First-principles data

HfSi₃C₄ (P3m1, No. 156)
functional: PBEsol
hole eff. mass (directional harmonic avg.): 2.259 m_e

BaSiN₂ (R3m, No. 160), cell parameters taken from PbSiN₂
functional: HSE06@PBE
calculated energy band gap: 1.4 eV
experiment: unstrained BaSiN2 (Cmce): optical gap 4.1 eV (roughly, at an unstated temperature)

HfVO4 (P-421m), spins ferromagnetic
functional: PBEsol
average DOS within approximately ±0.4 eV of the Fermi level: 0.354 states/eV per atom
electron spin polarization in an energy window around EF: 95.19 %
max. atomic spin moment ms: 1.001 μ_B

MgLa₂TiO₆ (P2₁/c, No. 14), +3% [100] uniaxial strain
functional: PBE
cell volume per atom: 13 Å³ per atom
experiment: unstrained MgLa2TiO6 (P21/c): volume 12.10 Å³/atom (diffraction)

demicheleite-(I) (BiSI) (Pnma), +1.5% uniaxial strain along [010]
functional: PBE0@PBE
calculated energy band gap: 3.0 eV
experiment: unstrained BiSI (Pnma): band gap 1.59 eV

MgAlCH (P4/mmm), +1.5% uniaxial strain along [110]
functional: PBEsol
minimum optical phonon frequency ω_min at the Γ point (imaginary modes negative): 179.6 1/cm

Bi₃ZnN (Pm3̄m, No. 221), cell parameters taken from Ir₃ZnN
functional: PBE
remark: doubtful
average DOS within approximately ±0.2 eV of the Fermi level: 0.550 states/eV per atom

ordered CdS₀.₁₂₅Se₀.₈₇₅ (Pm, No. 6), applied [100]–[001] shear of +6.75%
functional: Stillinger-Weber (force field)
energy relative to the unstrained structure: 11.62 meV atom⁻¹
stress in shear: 2.009 GPa

wurtzite CdTe (P6₃mc, No. 186)
functional: PBE+D3(BJ)
calculated lowest direct bandgap: 0.786 eV
experiment: CdTe (P63mc): band gap 1.47 eV (film, UV-Vis absorption)

PtPdAuIn (Pmm2, No. 25), -1% equibiaxial strain in (001)
functional: PBE
average DOS within approximately ±0.2 eV of the Fermi level: 0.281 states/eV per atom
average electron speed at the Fermi level: 8.480 10⁵ m/s
energy relative to the unstrained structure: 2.101 meV atom⁻¹
mean biaxial stress (tension positive): -1.970 GPa

Cs2LiBiCl6 (P4/mmm)
functional: r2SCAN
remark: doubtful: it includes the strain energy of another functional's geometry
formation enthalpy: -1.8 eV per atom

Pb₉TiO₁₁ (P4, No. 75), (001)-plane biaxial strain: -2.25%, cell clamped out of plane
functional: PET-OMat-S+D3(BJ) (machine-learned potential)
energy relative to the unstrained structure: 8.890 meV atom⁻¹
mean biaxial stress (tension positive): -3.661 GPa